Calculated properties

At the PET-MAD-S 1.6 (machine-learned potential) level, AlTi₅ in #65 ((001) plane strained biaxially by +1.6%) shows a volume of 17.1 Å³/atom. At the LDA level, AlAgRuTa in #216 shows a volume of 15.2 Å³/atom. According to OFR2, InPt₂Ti₂ in #127 has a volume of 16.8 Å³/atom. At the r2SCAN level, Cu₆WTi₂ in #191 (pressurized to 4.5 GPa) shows a volume of 12.6 Å³/atom. According to PBEsol, RuNb₈ in #139 (uniaxially strained by -0.5% along [100]) has a volume of 16.9 Å³/atom. In experiments on unstrained Zr3O (R-3c), the volume is 17.83 Å³/atom (diffraction). At the BEEF-vdW level, Zr₃O in #182 ((112̄0) plane strained biaxially by +3%) shows a volume of 18.6 Å³/atom. According to PBEsol, BaSrZr2O6 in Imm2 (+2% uniaxial strain along [100]) has a volume of 14.3 Å³/atom. According to LDA, BAl₃SbAs₃ in #156 has a volume of 21.5 Å³/atom. According to PET-OMat-S (machine-learned potential), SnGeSSe in #59 has a volume of 24.8 Å³/atom. According to r2SCAN, AlFe₆Ge in #123 has a volume of 12.2 Å³/atom. At the r2SCAN level, KCuIn2Se4 in I-42m shows a volume of 29.5 Å³/atom. According to r2SCAN, PtHf₂Ge in #11 ((001) plane strained biaxially by +1.5%) has a volume of 19.1 Å³/atom. According to r2SCAN, Fe₃NiO₆ in #65 (uniaxially strained by -4.5% along [001]) has a volume of 10.0 Å³/atom. At the r2SCAN level, Al₄HgAs₄S in #160 shows a volume of 23.4 Å³/atom. According to r2SCAN, IrYGe₂ in #63 has a volume of 19.3 Å³/atom. According to vdW-DF2, Hf₅S₄ in #87 has a volume of 21.0 Å³/atom.